| crystal | symmetry | system | functional | result | experimental value |
|---|---|---|---|---|---|
| cubic gallium selenide (GaSe) | Fm-3m, cubic | - | PBE+D3(BJ) | density 6.114 g/cm^3; mean nearest-neighbor separation 2.723 Å; unit-cell parameter a 5.446 Å; minimum nearest-neighbour distance for Ga 2.723 Å | GaSe (phase not stated): density = 5.03 g/cm³ (298 K) |
| trigonal Ta<sub>2</sub>NbP<sub>3</sub> | P3m1, trigonal | - | r2SCAN meta-GGA | density 7.700 g/cm^3; mean nearest-neighbor separation 2.406 Å; unit-cell parameter a 3.470 Å; unit-cell edge length c 22.66 Å; ⟨d<sub>NN</sub>⟩ (P site, 4-fold coordination) 2.422 Å | - |
| cubic Cs<sub>2</sub>CuF<sub>6</sub> | Fm-3m, cubic | -3% (001) biaxial strain | DFT (PBEsol) | density 4.314 g/cm^3; mean nearest-neighbor separation 2.109 Å | - |
| tetragonal Nb<sub>4</sub>CoSi | P4/mcc, tetragonal | - | DFT (PBE) | density 7.912 g/cm^3; mean nearest-neighbor separation 2.566 Å; unit-cell parameter a 6.195 Å; unit-cell edge length c 5.016 Å; ⟨d<sub>NN</sub>⟩ (Co site, 10-fold coordination) 2.577 Å | - |
| monoclinic zirconium silicate (ZrSiO<sub>4</sub>) | P2, monoclinic | - | r2SCAN meta-GGA | density 3.262 g/cm^3; mean nearest-neighbor separation 1.713 Å; unit-cell parameter a 5.886 Å; b lattice parameter 5.555 Å; unit-cell edge length c 8.706 Å; conventional unit-cell parameter β 100.4 degrees | ZrSiO4 (α, I41/amd): density = 4.7 g/cm³ |
| cubic LiLu<sub>4</sub>ScS<sub>8</sub> | F-43m, cubic | - | DFT (PBEsol) | density 5.209 g/cm^3; mean nearest-neighbor separation 2.501 Å; unit-cell parameter a 10.87 Å; ⟨d<sub>NN</sub>⟩ (Sc site, 4-fold coordination) 2.457 Å | - |
| La2WO6 | I-42m | - | DFT (PBE) | density 6.083 g/cm^3; mean nearest-neighbor separation 2.082 Å; unit-cell parameter a 4.319 Å; unit-cell edge length c 16.32 Å; ⟨d<sub>NN</sub>⟩ (W site, 4-fold coordination) 1.797 Å | - |
| simple cubic antimony | - | - | r2SCAN meta-GGA | density 6.827 g/cm^3; mean nearest-neighbor separation 3.094 Å; unit-cell parameter a 3.094 Å; ⟨d<sub>NN</sub>⟩ (Sb site, 6-fold coordination) 3.094 Å | a = 3.16 Å (diffraction); Sb (grey, R-3m): density = 6.68 g/cm³ (293 K) |